[r2SCAN meta-GGA] BaPt4Si (space group Cmcm): cell volume per atom = 19.8 Å³ per atom
[derived from the RPA on formation and cohesion (on PBEsol's orbitals)] Li5Sn2 (space group #166): RPA formation energy per Li atom = -0.62 eV
[r2SCAN meta-GGA] Sr3Sb2O8 (space group R-3m): cell volume per atom = 15.8 Å³ per atom
[r2SCAN meta-GGA] GdPt3Cd4 (space group #71): ΔEf = -0.54 eV atom⁻¹
[DFT (PBE)] YGa (space group I41/amd): ΔEf = -0.67 eV atom⁻¹ [experiment: YGa (Cmcm): formation enthalpy = -140 kJ/mol (powder, high-temperature direct synthesis calorimetry)]
[r2SCAN meta-GGA] Ti4NbAlTe2 (space group C2/m): modulus of elasticity in shear = 59 GPa, Young's modulus = 154 GPa
[r2SCAN meta-GGA] CsKCoF6 (space group #216): density = 3.62 g/cm3, decomposition energy ΔEd (compound minus competing phases) = 25 meV atom⁻¹, E_coh per atom = 3.83 eV atom⁻¹
[r2SCAN+rVV10] Mg3FeO4(OH) (space group #164): density = 3.61 g/cm3, decomposition energy ΔEd (compound minus competing phases) = 60 meV atom⁻¹, E_coh per atom = 5.06 eV atom⁻¹
[DFT (PBEsol)] YHf2SbO8 (space group #1): cell volume per atom = 12.1 Å³ per atom
[DFT-LDA] LaRh4Sn12 (space group #204): cell volume per atom = 23.2 Å³ per atom
[r2SCAN+rVV10] ordered RbI0.6Br0.2Cl0.2 (space group #44): ΔEf = -1.86 eV atom⁻¹
[r2SCAN+rVV10] Rb3K11Br14 (space group #44): cell volume per atom = 38.8 Å³ per atom
[PBEsol+DMFT at 600 K, paramagnetic] RbFeMo2O8 (space group P-3m1): largest equal-time local moment ⟨m_z²⟩^(1/2) from dynamical mean-field theory (DMFT) = 4.69 μB, largest screened local moment along one axis from paramagnetic DMFT = 4.7 μB, paramagnetic DFT+DMFT gap = 3.2 eV
[r2SCAN+rVV10] NaTlSe2 (space group #122): magnetic moment per atom = 0.00 μB/atom
[r2SCAN meta-GGA] LaAuSn (space group #216): ΔEf = -0.95 eV atom⁻¹
[r2SCAN meta-GGA] Ag2CoTe2 (space group Ibam): magnetic moment per atom = 0.00 μB/atom
[r2SCAN+U] double perovskite Sr2CoIrO6 (space group #12): cell volume per atom = 12.3 Å³ per atom
[PET-MAD, harmonic, on a structure that the potential relaxed and DFT didn't] RbLuO2 (space group R-3m), element: Lu: lowest zone-center optical phonon frequency (MLIP, imaginary shown as negative) = 70 1/cm, ML-potential frequency of the top Gamma-point phonon excluding the LO shift = 470 1/cm, MLIP-predicted frequency of the softest cell-doubling mode (negative for an unstable mode) = 41 1/cm, MLIP minimum phonon frequency ω_min (negative if imaginary, otherwise 0) = 0 1/cm, phonon ω_max (MLIP) = 509 1/cm, average phonon frequency from a machine-learning interatomic potential = 235 1/cm
[PBE0] Mg5B6O14 (space group #15): calculated energy gap = 7.90 eV
[r2SCAN meta-GGA] CsCdI3 (space group Pnma): cell volume per atom = 42.4 Å³ per atom
[rev-vdW-DF2] Ti2PtH2 (space group #139): magnetic moment per atom = 0.00 μB/atom
[r2SCAN meta-GGA] Hf3Mo2N3 (space group #139), spin polarisation off: bulk modulus B0 = 274 GPa
[r2SCAN meta-GGA] YIr3Si2 (space group #191): ΔEf = -1.01 eV atom⁻¹
[HSE06 hybrid DFT] K2ZrAs2Se6 (space group #147): calculated minimum vertical gap between the valence and conduction bands = 2.30 eV
[HSE06 hybrid DFT] Tl2Hg2CdTe4 (space group #9): calculated energy gap = 1.08 eV
[r2SCAN meta-GGA] Na2MnTeO6 (space group R3): magnetic moment per atom = 0.00 μB/atom
[r2SCAN+rVV10] O3-lithium chromite: density = 4.40 g/cm3, decomposition energy ΔEd (compound minus competing phases) = -129 meV atom⁻¹, E_coh per atom = 5.24 eV atom⁻¹
[r2SCAN0] Cs2LiF3 (space group Cmcm): calculated energy gap = 8.71 eV
[r2SCANh] Sr3CaTa2O9 (space group P-3m1): calculated energy gap = 4.76 eV
[r2SCAN+U] Fe2Cr2O5F3 (space group #38): density = 4.67 g/cm3, decomposition energy ΔEd (compound minus competing phases) = 78 meV atom⁻¹, total density of states (TDOS) at EF = 0.13 per eV per atom
[r2SCAN meta-GGA] Fe4BN4 (space group #82): largest local moment = 2.84 μB, magnetisation μ0M = 0.00 T, absolute value of the spin polarization at EF = 0.0 %, energy gain of the FM state over the most stable alternative spin configuration = -258 meV per magnetic atom
[r2SCAN+U+rVV10] LiV2Cl6 (space group #149): density = 2.76 g/cm3, decomposition energy ΔEd (compound minus competing phases) = 28 meV atom⁻¹